With HISS+SOC, we obtain for K2PbSTe [P21/m] (+2.4% shear strain between [100] and [010]) a computed band gap of 1.57 eV.
Calculations on In$_{2}$AuSbTe$_{2}$ [I$\bar{4}$m2] (on the lattice of AgIn2SbTe2) with LDA yield a computed band gap of 0.00 eV.
With r2SCAN+D3(BJ)-ATM+SOC, we obtain for Bi$_{2}$SiO$_{5}$ [Cmc2$_{1}$] (-3% uniaxial strain along [100], other dimensions held) a computed band gap of 2.82 eV.
Calculations on YZrIn4 [F-43m] with LDA yield a computed band gap of 0.00 eV.
With DSH, we obtain for Mg$_{2}$STe [I$\bar{4}$2d] a computed band gap of 3.99 eV.
Calculations on Sr$_{2}$Sb$_{2}$O$_{7}$ [Imma] with r2SCAN+rVV10 yield a computed band gap of 2.34 eV. Experiment gives Sr2Sb2O7 (Imma) a band gap of 4.3 eV (orthorhombic, powder, UV-vis diffuse reflectance).
With MS2, we obtain for YLi$_{3}$As$_{2}$ [P$\bar{3}$m1] a computed band gap of 0.27 eV.
Calculations on RuNb$_{2}$Ta [F$\bar{4}$3m] with PBEsol yield a computed band gap of 0.00 eV.
With HSEsol, we obtain for SnZnCu$_{2}$S$_{4}$ [P$\bar{4}$2m] (-2.4% biaxial strain in the (001) plane) a computed band gap of 1.16 eV.
With HSE06, we obtain for Nb3W2Mo [P2/m] a computed band gap of 0.00 eV.
Calculations on LiVCoAl [F-43m] (+2.4% biaxial strain in the (001) plane, other dimensions held) with PBEsol yield a computed band gap of 0.21 eV.
With PBEsol, we obtain for AlY$_{3}$Mg$_{2}$ [P$\bar{3}$m1] (on the lattice of Mg2Y3In) a computed band gap of 0.00 eV.
Calculations on CdZn$_{3}$Au$_{2}$Pd$_{6}$ [I4mm] with HSE06 yield a computed band gap of 0.00 eV.
Calculations on Ag$_{3}$AlTi$_{4}$ [I4/mmm] with HSE06 yield a computed band gap of 0.00 eV.
With HSE06, we obtain for In3S [R-3m] a computed band gap of 0.00 eV.
With B3PW91, we obtain for AlCdAsSe [R3m] (-2% biaxial strain in the (0001) plane) a computed band gap of 2.26 eV.
With revPBE0, we obtain for Mg$_{3}$GeC$_{2}$N$_{6}$ [C2/m] a computed band gap of 4.28 eV.
Calculations on W$_{3}$Nb$_{2}$Al [P2/m] with HSE06 yield a computed band gap of 0.00 eV.
With HSEsol, we obtain for hexagonal CdSe (-1% biaxial strain in the (10-10) plane) a computed band gap of 1.49 eV. In the lab, unstrained CdSe (α, P63mc) shows a band gap of 1.74 eV (298 K).
Calculations on In$_{2}$TeSe [Cm] with HSE06+D3 yield a computed band gap of 1.12 eV.
With GAM, we obtain for Zn$_{2}$MgTe$_{3}$ [Imm2] a computed band gap of 1.30 eV.
With HSE06, we obtain for Rb2SeBr4 [I4/mmm] (+2% biaxial strain in the (110) plane, other dimensions held) a computed band gap of 2.92 eV.
Calculations on CN [Pnnm] (+0.8% biaxial strain in the (010) plane) with PBEsol yield a computed band gap of 3.71 eV.
Calculations on Pb$_{2}$ScNaO$_{6}$ [R3] (-0.5% biaxial strain in the (10-10) plane) with HSE12s yield a computed band gap of 2.15 eV.